Computed values

| Crystal | Space group | Theory | Result | experiment |
|---|---|---|---|---|
| Rb₂KAlF₆ | Fm-3m, #225 | HSE06 | calculated smallest direct gap 8.90 eV | - |
| NaBiS₂ | R-3m, #166 | HSE06 | calculated smallest direct gap 2.25 eV | NaBiS2 (alloy, Fm-3m): band gap = 1.4 eV (nanostructure, optical absorption) |
| Li₂Hf₃O₇ | P2₁, #4 | HSE06 | calculated smallest direct gap 6.30 eV; calculated band gap including spin-orbit coupling 6.22 eV; density 7.91 g/cc; E_hull (compound itself excluded from the hull) 58 meV/atom | - |
| KSbS2 | C2/c | HSE06 | calculated smallest direct gap 2.37 eV; calculated band gap including spin-orbit coupling 2.28 eV; density 3.07 g/cc; E_hull (compound itself excluded from the hull) -37 meV/atom | band gap = 1.67 eV (polycrystal, 300 K, database entry flagged as not calculated), density = 3.26 g/cm³ (monoclinic, X-ray density) |
| ordered AgIn₀.₅Al₀.₅Se₂ | Pc, #7 | HSE06 | calculated smallest direct gap 1.68 eV | - |
| KLiS | P4/nmm, #129 | HSEsol | calculated smallest direct gap 4.23 eV; density 2.07 g/cc; E_hull (compound itself excluded from the hull) -41 meV/atom | - |
| KFeO₂ | R32, #155 | r²SCAN+U | calculated smallest direct gap 3.75 eV | - |
| Y₂Ti₂O₅S₂ | I4/mmm, #139 | HSE06 | calculated smallest direct gap 1.98 eV | band gap = 1.9 eV (Ruddlesden-Popper type layered perovskite, tetragonal, powder, UV-vis diffuse reflectance spectroscopy) |
| Na₄Sr₂SnAs₄ | P6₃cm, #185 | HSE06 | calculated smallest direct gap 1.07 eV | - |
| KAgC₂O₅ | P-1, #2 | r²SCANh | calculated smallest direct gap 4.00 eV; density 3.57 g/cc; E_hull (compound itself excluded from the hull) 48 meV/atom | - |
| FrAcSiS₄ | P2₁2₁2₁, #19 | HSEsol | calculated smallest direct gap 4.05 eV; density 4.91 g/cc; E_hull (compound itself excluded from the hull) -56 meV/atom | - |
| BaP₃ | C2/m, #12 | HSE06 | calculated smallest direct gap 1.29 eV | - |
| TaNSe | Pmmn | HSE06 | calculated smallest direct gap 0.67 eV | - |
| MgGaO(PO4) | C2/m | HSE06 | calculated smallest direct gap 6.32 eV | - |
| BaAg₂Se₂ | I4/mmm, #139 | HSEsol | calculated smallest direct gap 1.58 eV; density 7.06 g/cc; E_hull (compound itself excluded from the hull) 17 meV/atom | - |
| Cs₂KAuF₆ | P4/mmm, #123 | r²SCAN+rVV10 | calculated smallest direct gap 0.80 eV | - |